DFT results

| crystal | space group | system | theory | result | observed |
|---|---|---|---|---|---|
| intermetallic Mo2Rh3Co3 | Amm2, No. 38 | - | PET-OMat-S (machine-learned potential) | bulk modulus K 236 GPa | - |
| SeSnTe | - | 2D slab, in-plane ε_xx = ε_yy = +3% | HSE06 hybrid DFT | theoretical band gap E_g 0.57 eV | - |
| UCo4Pb | F-43m | - | PET-OMat-S (machine-learned potential) | polycrystalline longitudinal elastic wave velocity v_l 3.849 km/s; transverse acoustic velocity v_T in polycrystalline form 1.729 km/s; elastic-constant Debye temperature T_D 238.6 K | - |
| SiSn | F-43m | - | WC | theoretical band gap E_g 0.42 eV | - |
| copper zinc tin sulfide (Cu2ZnSnS4) | Ama2, No. 40 | - | DFT (PBEsol) | E_form -0.41 eV/atom | Cu2ZnSnS4 (I-4): formation enthalpy = -467.6 kJ/mol, or -0.6058 eV/atom |
| titanium platinum sulfide (TiPtS4) | P2/m, No. 10 | - | rev-vdW-DF2 | harmonic mean of the directional hole effective masses 0.485 m_0 | - |
| rubidium potassium copper phosphide (Rb3KCu2P2) | Pm, No. 6 | - | mBJ | CBM effective mass 0.52 m_0 | - |
| intermetallic Co6Al | R-3, No. 148 | - | PBEsol+DMFT | largest long-lived d-shell local moment in the paramagnetic state 1.065 μ_B; maximum equal-time d-shell moment 1.670 μ_B; ratio of the quasiparticle effective mass to the band mass 3.439 | - |
| C6H4F4Cl2N2 | P-1, No. 2 | - | HSE06+BSE | lowest direct exciton binding energy 3.213 eV; E_opt (first bright exciton) 3.730 eV | - |
| cobalt tantalum nitride (Co2TaN3) | C2/m, No. 12 | - | DFT (PBEsol) | elastic-constant Debye temperature T_D 488.7 K | - |
| Ga2Al2SbAs3 | P3m1 | - | r2SCAN meta-GGA | E_form -0.41 eV/atom | - |
| MnO6RaTe | P312, No. 149 | 2 GPa | AK13 | net spin moment 0.33 Bohr magnetons per atom | - |